Computed values

GFN1-xTB (tight binding) predicts that SnSi₇ (space group R3) ((0001)-plane biaxial strain: +1.5%) has an average volume per atom of 21 A^3/atom. HSE06 predicts that chalcostibite CuSbS2 (space group Pnma) (+1.2% uniaxial strain along [100]) has an average volume per atom of 21 A^3/atom. Measurements on unstrained CuSbS2 (Pnma) find a volume of 20.69 Å³/atom (diffraction). rigid-ion Morse (force field) gives titanium orthosilicate (TiSiO₄) (space group F4̄3m) an average volume per atom of 20 A^3/atom. r2SCAN gives InCaICl₂ (space group Cmc2₁) an average volume per atom of 33 A^3/atom. r2SCAN0 predicts that Ga₃In₂N₅ (space group Imm2) has an average volume per atom of 13 A^3/atom. r2SCAN+SOC gives ScZnAg2 (space group P4mm) an average volume per atom of 18 A^3/atom. r2SCAN gives CdHg2Te3 (space group Cmc21) an average volume per atom of 35 A^3/atom. TM predicts that tungsten hemiboride (W₂B) (space group I4/mcm) has an average volume per atom of 12 A^3/atom. As measured, W2B (I4/mcm) has a volume of 12.26 Å³/atom (diffraction). r2SCAN predicts that TaTl₂CsO₄ (space group Cm) has an average volume per atom of 23 A^3/atom. HSE06+D3(BJ) gives Hg3GeSe4 (space group C2) an average volume per atom of 27 A^3/atom. r2SCAN gives Ir₃Cr (space group Pm3̄m) (+2% [111] uniaxial strain) an average volume per atom of 14 A^3/atom. r2SCAN predicts that Al₂BaTe₂Se₂ (space group Pnc2) has an average volume per atom of 33 A^3/atom. r2SCAN predicts that RuNb₂TaN₄ (space group Pmm2) has an average volume per atom of 11 A^3/atom. PBEsol predicts that TlCs₄Cl₅ (space group I4) (+1.2% [100] uniaxial strain) has an average volume per atom of 39 A^3/atom. HSE06 gives GaCoMn₂ (space group P4mm) (remark: doubtful: it relaxed to a cell whose proportions differ from the given one's by over 8%) an average volume per atom of 15 A^3/atom. r2SCAN+rVV10 predicts that CsHI₂ (space group C2/c) has an average volume per atom of 45 A^3/atom. EAM (force field) predicts that Mo₆Ta₂TiZr (space group Amm2) ((001)-plane biaxial strain: -1%) has an average volume per atom of 16 A^3/atom. PBEsol gives V₂ZrTa₂N₅ (space group P3m1) an average volume per atom of 10 A^3/atom. MS-B86bl predicts that Ni₇Ge (space group Fm3̄m) has an average volume per atom of 11 A^3/atom. PET-OMat-S (machine-learned potential) predicts that IrTa (space group Pnma) has an average volume per atom of 16 A^3/atom. In the lab, IrTa (Pmma) shows a volume of 15.47 Å³/atom (diffraction). r2SCAN predicts that Sn₂SrCs₂Se₂S₂ (space group C2/m) has an average volume per atom of 34 A^3/atom. PET-MAD-S 1.6 (machine-learned potential) predicts that Na₄BrF₃ (space group Pm3̄m) has an average volume per atom of 17 A^3/atom. PET-OMat-S (machine-learned potential) predicts that InPtTiLi (space group F4̄3m) has an average volume per atom of 16 A^3/atom. r2SCAN gives Ag₂CaBaAs₂ (space group P3̄m1) ((112̄0)-plane biaxial strain: -2%) an average volume per atom of 24 A^3/atom.